{"compound": "Ga₄P₂AsSb", "space_group": "Pmm2, no. 25", "method": "SevenNet-l3i5 (machine-learned potential)", "formation energy [eV per atom]": -0.30}
{"compound": "In₃P₂As", "space_group": "P3m1, no. 156", "method": "r²SCAN", "formation energy [eV per atom]": -0.38}
{"compound": "M'-type TaYO₄", "method": "GGA-PBE", "remark": "doubtful: it includes the strain energy of another functional's geometry", "formation energy [eV per atom]": -3.26, "experiment": "formation enthalpy = -2067 kJ/mol, or -3.571 eV/atom (M' monoclinic, powder, 298 K, oxide melt solution calorimetry with literature oxide enthalpies)"}
{"compound": "GeSi₃C₃Sn", "space_group": "R3m, no. 160", "method": "TPSS", "remark": "doubtful: it includes the strain energy of another functional's geometry", "formation energy [eV per atom]": 0.32}
{"compound": "Co4Ni3Al7", "space_group": "P3m1", "method": "SevenNet-l3i5 (machine-learned potential)", "formation energy [eV per atom]": -0.14}
{"compound": "quartz (SiO₂)", "space_group": "P3₂21, no. 154", "method": "GGA-PBEsol", "remark": "doubtful: it includes the strain energy of another functional's geometry", "formation energy [eV per atom]": -2.86, "experiment": "formation enthalpy = -217 kcal/mol (α-quartz)"}
{"compound": "MnS₂", "space_group": "Pnnm, no. 58", "method": "r²SCAN", "remark": "not the ground state; doubtful: it includes the strain energy of another functional's geometry", "formation energy [eV per atom]": -0.57, "experiment": "MnS2 (hauerite, Pa-3): formation enthalpy = -223.8 kJ/mol (298 K)"}
{"compound": "BaCaOS", "space_group": "Cmcm", "method": "r²SCAN", "formation energy [eV per atom]": -2.54}